Computed values

[GGA-PBE] RuIn3 intermetallic in P4_2/mnm: heat of formation = -0.14 eV atom⁻¹
[AM05] zinc-blende InAs: heat of formation = -0.22 eV atom⁻¹ [experiment: formation enthalpy = -13.9 kcal/mol (298 K, hot-zone calorimetry)]
[r2SCAN meta-GGA] α-Cs3Sb2Cl9 in P321: heat of formation = -1.64 eV atom⁻¹
[SCAN] In2BP3O12 in P6_3/m: heat of formation = -2.34 eV atom⁻¹
[r2SCAN+D4] BaV2O5(SeO3) in Pnma: heat of formation = -2.36 eV atom⁻¹
[LAK] orthorhombic NiSi in Pnma: heat of formation = -0.31 eV atom⁻¹ [experiment: formation enthalpy = -20.6 kcal/mol (298 K)]
[GGA-PBEsol] Na3MoO4Cl in P4/nmm: heat of formation = -2.04 eV atom⁻¹
[B3LYP] CeMoO4Cl in Pc: heat of formation = -2.76 eV atom⁻¹
[optB88-vdW] Sc2Al intermetallic in P6_3/mmc: heat of formation = -0.38 eV atom⁻¹
[revPBE] potassium niobium sulfide K4Nb2S11 in Pca2_1: heat of formation = -0.89 eV atom⁻¹
[HSEsol] calcium vanadium oxide CaV2O6 in C2/m: heat of formation = -2.74 eV atom⁻¹ [experiment: formation enthalpy = -2329 kJ/mol (298 K, Kubaschewski's thermochemical tables)]
[rev-vdW-DF2] cubic CaZrO3 in Pm-3m: heat of formation = -3.31 eV atom⁻¹ [experiment: CaZrO3 (perovskite, Pnma): formation enthalpy = -3.6625 eV/atom (298.15 K)]
[vdW-DF3-opt2] 211 MAX phase V2AlC: heat of formation = -0.56 eV atom⁻¹ [experiment: formation enthalpy = -188.3 kJ/mol, or -0.4879 eV/atom (298 K, from measured equilibrium temperature)]
[PET-OMATPES (a learned potential that was trained on r2SCAN), at its own relaxed structure and not DFT's] 1T-ZrS2 in P-3m1: heat of formation = -1.79 eV atom⁻¹ [experiment: formation enthalpy = -577.4 kJ/mol (hexagonal, 298 K)]
[revPBE+D3] stannite-type Cu2ZnGeSe4: heat of formation = -0.26 eV atom⁻¹
[LAK] praseodymium iron phosphide PrFe4P12 in Im-3: heat of formation = -0.29 eV atom⁻¹